Simulation summary

According to DFT (LDA), Mg1 Pb2 S3 (#31) has a volume of 23.5 Å³ per atom.
According to PET-OMAD-S (machine-learned potential), Ta2PbS6 (C2/m) (remark: doubtful: it includes the strain energy of another functional's geometry) has an E_form of -0.82 eV atom⁻¹.
According to DFT-PBEsol, Al1 In1 N2 (#31) (remark: without LO-TO splitting) has a highest optical phonon frequency at Γ of 721 cm⁻¹.
At the DFT-PBEsol level, tin (#221) (initialized in the R-3m phase) shows a volume of 27.9 Å³ per atom. In the lab, Sn (I41/amd) shows a volume of 27.06 Å³/atom (298 K, diffraction).
At the HSEsol level, strontium titanate (#38) (biaxially strained by +1% in the (010) plane) shows a theoretical lowest direct band-gap energy E_dir of 3.983 eV. In the lab, unstrained SrTiO3 (cubic perovskite, Pm-3m) shows a smallest direct gap of 3.75 eV.
According to DFT-r2SCAN, Ta5VN6 (P-6) (+0.5% uniaxial strain along [1-100]) has an avg. transverse strain εT of -0.126 %.
At the PET-MAD-S 1.6 (machine-learned potential) level, Ga4Al4N7Sb (Pm) shows an E_form of -0.84 eV atom⁻¹.
According to DFT-PBEsol, Co3 Mg1 O4 (#10) (uniaxial [010] strain of -2.4%) has a volume of 8.8 Å³ per atom.
According to PET-OMat-S (machine-learned potential), Ir1 Mo1 Ni2 Si4 (#6) has a minimum optical phonon frequency ω_min at the Γ point (imaginary modes negative) of 114.2 cm⁻¹.
According to GLLB-SC, Cd1 Te2 Zn1 (#156) (uniaxial [11-20] strain of +0.75%) has a theoretical lowest direct band-gap energy E_dir of 1.440 eV.
At the DFT (LDA) level, Cd1 I4 Sn1 (#12) shows an orientationally averaged effective hole mass (harmonic average) of 0.828 m_0, a shear modulus (VRH average) of 8.53 GPa and a Young's modulus E in the Hill approximation of 22.12 GPa.
At the DFT-PBE level, ideal β-cristobalite silica shows a volume of 17.3 Å³ per atom. In the lab, SiO2 (Fd-3m) shows a volume of 15.04 Å³/atom (diffraction).
At the DFT-HSE06 level, O6 Pb1 Sn1 Sr1 Ti1 (#82) (ε_biax = +1.5% in the (100) plane, all other strains zero) shows a theoretical bandgap energy of 4.09 eV.
According to DFT-PBE, distrontium cuprate (#71) (uniaxial [010] strain of -0.75%) (remark: doubtful) has an applied uniaxial stress (σ > 0 for tension) of -1.020 GPa.
At the DFT-r2SCAN level, As2 In3 Sb1 (#1) (biaxially strained by +1.5% in the (010) plane) shows a cell length a of 4.384 Å, a cell parameter along the b axis of 7.787 Å, a length of lattice vector c of 11.88 Å, a ρ of 5.446 g/cm³, a mean nearest-neighbor separation of 2.697 Å and a minimum first-shell coordination distance d_min of In of 2.663 Å.
At the rSCAN level, Ge1 Si3 Sn4 (#25) shows a theoretical bandgap energy of 0.00 eV.
According to PBE+U, Cd2 Co12 Eu2 Ni3 (#166) has a total magnetic moment per atom of 0.27 Bohr magnetons per atom.
According to DFT-PBE, Co1 Ni1 Sb6 (#12) (biaxially strained by +2% in the (001) plane) (remark: doubtful) has a D(E) averaged from about 0.4 eV below to about 0.4 eV above EF of 0.423 states/eV per atom.
At the DFT-PBEsol level, BaHgFeAs2 (F222) (remark: doubtful) shows a D(E) averaged from about 0.4 eV below to about 0.4 eV above EF of 0.754 states/eV per atom.
At the DFT-PBEsol level, In1 N3 Sc1 Y1 (#156) shows a bulk modulus K of 185 GPa.
At the rev-vdW-DF2 level, iodine trifluoride (#36) (under +3% shear between [001] and [010]) shows a theoretical bandgap energy of 1.73 eV.
At the DFT-PBE level, cesium cadmium bromide (#194) (uniaxial [0001] strain of +1%) shows an effective mass of electrons of 0.32 m_0.
According to DFT (LDA), Li2 Nb1 O6 Ta1 (#5) (biaxially strained by -1.5% in the (001) plane) has a cell length a of 4.910 Å, a cell parameter along the b axis of 9.370 Å, a length of lattice vector c of 4.940 Å, a ρ of 5.769 g/cm³, a mean nearest-neighbor separation of 1.961 Å and a minimum first-shell coordination distance d_min of Nb of 1.934 Å.
At the DFT-PBEsol level, Al1 Ga1 N2 (#187) shows a volume of 10.5 Å³ per atom.